Compound & Space group & Method & Remark & Computed VBM–CBM gap [eV] & experimental value \\
\hline
tetragonal SmOCl & P4/nmm, No. 129 & GW (G₀W₀@r²SCAN) & 4f levels left out & 6.97 & optical gap 4.74 eV (tetragonal layered, DyOCl-type, powder, diffuse reflectance spectroscopy) \\
monoclinic holmium protactinium selenide HoPaSe4 & C2/m, No. 12 & HSE06 hybrid DFT & 4f levels left out & 1.89 & - \\
monoclinic barium uranium plutonium sulfide Ba2UPuS6 & P21/c, No. 14 & HSE06 hybrid DFT & - & 1.76 & - \\
monoclinic Fe-Pd-Pt compound FePd2Pt & P21/m, No. 11 & HSE06 hybrid DFT & - & 0.00 & - \\
AgScW2O8 & P1 & HSE06 hybrid DFT & - & 3.39 & - \\
V(SO4)2 & P1 & r²SCAN+U & - & 0.97 & - \\
monoclinic nickel silicide Ni7Si3 & C2/m, No. 12 & r2SCAN meta-GGA & - & 0.00 & - \\
orthorhombic RbY(TeO3)2 & Pnma, No. 62 & HSE06 hybrid DFT & - & 4.29 & - \\
monoclinic lanthanum iridium arsenide La6Ir3As & P21/m, No. 11 & r2SCAN meta-GGA & - & 0.00 & - \\
rhombohedral La-Pd-Al compound La2PdAl3 & R-3m, No. 166 & r2SCAN meta-GGA & - & 0.00 & - \\
hexagonal Y-Co-Ga-Sn compound Y3CoGa3Sn2 & P-62m, No. 189 & r2SCAN meta-GGA & - & 0.00 & - \\
hexagonal Mg-Ag-In compound Mg5Ag3In & P63/mcm, No. 193 & r2SCAN meta-GGA & - & 0.00 & - \\
CrTeI & P3m1 & HSE06 hybrid DFT & - & 0.91 & - \\
Tl5Te2Br & I4/mcm & HSE06 hybrid DFT & - & 0.32 & - \\
monoclinic LiPb2B5O10 & P21/m, No. 11 & HSE06 hybrid DFT & - & 4.76 & - \\
LiSrCuO2 & P2/c & HSE06 hybrid DFT & - & 3.45 & - \\
monoclinic protactinium plutonium zirconium nitride PaPu2ZrN4 & P2/m, No. 10 & HSE06 hybrid DFT & - & 0.00 & - \\
rhombohedral gadolinium tantalum chloride GdTa6Cl18 & R-3, No. 148 & HSE06 hybrid DFT & - & 0.63 & - \\
monoclinic Ba(BrO3)2 & C2/c, No. 15 & HSE06 hybrid DFT & - & 6.00 & - \\
monoclinic copper magnesium scandium sulfide CuMgScS3 & P21/m, No. 11 & r2SCAN meta-GGA & - & 0.71 & - \\
monoclinic mercury tantalum iodide HgTaI6 & C2/m, No. 12 & HSE06 hybrid DFT & - & 1.20 & - \\
ε-Cu3Sn & Pmmn, No. 59 & r2SCAN meta-GGA & - & 0.00 & Cu3Sn (Cmcm): band gap 0 eV (metallic, no gap) \\
rhombohedral cesium thorium plutonium sulfide Cs4Th3PuS8 & R-3m, No. 166 & HSE06 hybrid DFT & - & 0.00 & - \\
rhombohedral lithium strontium tantalum oxide LiSr3TaO6 & R-3c, No. 167 & HSE06 hybrid DFT & - & 5.40 & - \\